Calculated properties

When Cd4ZnS5 [R3m] is calculated with SevenNet-l3i5+D3(BJ) (machine-learned potential), the frequency of the lowest Γ-point optical mode (negative values denote imaginary frequencies) is 24.79 cm^-1.

We ran DFT-HSE06 on CuHg2BS4 [I-4] and found that its computed band-gap energy is 1.32 eV.

When AlSiCN [P3m1] (-2.4% uniaxial strain along [11-20], other dimensions held) is calculated with DFT-r2SCAN, the ΔE vs. the undeformed cell is 9.364 meV/atom and the uniaxial normal stress (compression negative) is -12.04 GPa.

In experiments on SiS2 (I-42d), the volume is 21.34 Å³/atom (diffraction). We ran HSE06+D3(BJ) on SiS2 [P42/nmc] and found that its volume per atom is 20.0 A^3/atom.

When the Ag-Cu-Al compound Ag2CuAl [P4mm] is calculated with HSE03, the N(E) within ~0.2 eV of E_F is 0.237 states/eV per atom and the avg. Fermi velocity v_F is 10.53 10⁵ m/s.

Experiment gives RbH (cubic, Fm-3m) a density of 2.6 g/cm³ (298 K). We ran DFT-r2SCAN on RbH (rubidium hydride) [R3m] and found that its density is 2.680 g cm⁻³, its average nearest-neighbor distance is 2.985 Å, its lattice parameter a is 4.133 Å, its unit-cell parameter c is 21.73 Å and its ⟨d_NN⟩ (Rb site, 6-fold coordination) is 2.996 Å.

When GeSi2 [I41/amd] (+1% uniaxial strain along [100]) is calculated with GFN1-xTB (tight binding) (remark: doubtful: the gap is so narrow that the bands may be crossed or inverted), the computed band-gap energy is 0.12 eV.

In the lab, unstrained TiCo2Ga (Fm-3m) shows a volume of 12.50 Å³/atom (diffraction). When the Ti-Co-Ga compound TiCo2Ga [Fm-3m] (+4.5% biaxial strain in the (001) plane) is calculated with DFT (LDA) (remark: doubtful), the volume per atom is 12.0 A^3/atom.

We ran MS-B86bl on TiMo5Ge2 (titanium molybdenum germanide) [P-4m2] and found that its ΔH_f is -0.31 eV per atom.

We ran DFT-r2SCAN on B3N2As [I-4m2] and found that its lattice parameter a is 2.846 Å, its unit-cell parameter c is 12.15 Å, its density is 4.571 g cm⁻³, its average nearest-neighbor distance is 1.707 Å, its smallest first-neighbour distance of nitrogen is 1.657 Å and its maximum first-shell N–neighbour separation r_max is 1.659 Å.

When ordered Si0.125Ge0.875 [P-4m2] is calculated with MACE-MPA-0 (machine-learned potential) (remark: without LO-TO splitting), the top zone-centre optical mode is 345 cm^-1.

When ordered In0.5Ga0.5P0.5Sb0.5 [P21/m] is calculated with PET-MAD-S 1.6 (machine-learned potential), the frequency of the lowest Γ-point optical mode (negative values denote imaginary frequencies) is 25.24 cm^-1.

We ran MS0 on ordered PbHf0.5Zr0.5O3 [P1] and found that its volume per atom is 14.4 A^3/atom.

When the Hf-Mo-Cu compound HfMoCu [P4/nmm] is calculated with DFT-HSE06, the second-order elastic constant C33 is 277.6 GPa, the second-order elastic constant C44 is 74.19 GPa, the ν_H is 0.290, the longitudinal sound velocity v_l (polycrystalline) is 4.931 km/s, the v_t (polycrystal) is 2.681 km/s and the θ_D from elastic constants is 351.7 K.

When ordered RbCuS0.5Se0.5 [Amm2] is calculated with DFT-PBEsol (remark: doubtful), the directional harmonic mean hole mass ⟨1/m_h*⟩⁻¹ is 0.565 mₑ.

When FeCuN (iron copper nitride) [P4/nmm] is calculated with DFT-HSE06 (remark: without LO-TO splitting), the top zone-centre optical mode is 529 cm^-1.

In the lab, unstrained BeS (F-43m) shows a band gap of 5.5 eV. We ran HSE06+D3(BJ) on BeS (beryllium sulfide) [P-3m1] (on the lattice of BeSe) and found that its computed band-gap energy is 4.59 eV.

When ordered HgSe0.5Te0.5 [R3m] is calculated with DFT-PBEsol, the N(E) within ~0.2 eV of E_F is 0.489 states/eV per atom and the avg. Fermi velocity v_F is 5.026 10⁵ m/s.

We ran DFT (LDA) on BiTe2 (bismuth telluride) [C2/m] and found that its volume per atom is 32.4 A^3/atom.

When ordered Na0.5Li0.5BeAs [P-3m1] is calculated with DFT-r2SCAN, the θ_D from elastic constants is 439.3 K.

When BaB2TiO6 [R-3] (on the lattice of BaB2HfO6) is calculated with DFT-r2SCAN, the average nearest-neighbor distance is 1.598 Å and the ⟨d_NN⟩ (Ti site, 6-fold coordination) is 1.985 Å.

We ran AM05 on C15 V2Ta and found that its N(E) within ~0.2 eV of E_F is 1.522 states/eV per atom.

When ordered InP0.25As0.75 [P-4m2] is calculated with DFT (LDA), the volume per atom is 26.7 A^3/atom.

When ordered Ga0.75Al0.25P0.5As0.5 [P3m1] (+2.4% uniaxial strain along [1-100]) is calculated with DFT-HSE06, the computed direct band gap is 1.602 eV.